Computed values

At the r2SCAN+rVV10 level, PbSiCSn [R3m, No. 160] shows a mean atomic volume of 20 A^3/atom.
At the DFT (PBEsol) level, Sc5AlIn2N8 [P2] (-0.75% biaxial strain in the (001) plane) shows a mean atomic volume of 11 A^3/atom.
According to PET-OMat-S (machine-learned potential), intermetallic Nd₂Zn₃Tl₃ [Pmmm, No. 47] (biaxially strained by -0.8% in the (010) plane) has a mean atomic volume of 24 A^3/atom.
According to DFT (PBEsol), zinc-blende CdTe has a mean atomic volume of 34 A^3/atom. As measured, it has a volume of 34.01 Å³/atom (diffraction).
At the PET-OMAD-S (machine-learned potential) level, intermetallic Au₃CuSn₄ [C2/m, No. 12] shows a mean atomic volume of 21 A^3/atom.
According to WC, cubic perovskite LaAlO₃ has a mean atomic volume of 11 A^3/atom. In the lab, LaAlO3 (Pm-3m) shows a volume of 11.11 Å³/atom (diffraction).
According to SevenNet-0 (machine-learned potential), the ruthenium iridium oxide RuIr₃O₈ [R-3, No. 148] has a mean atomic volume of 10 A^3/atom.
At the DFT (PBEsol) level, the barium aluminum hafnium oxide BaAl₂HfO₆ [Imm2, No. 44] shows a mean atomic volume of 11 A^3/atom.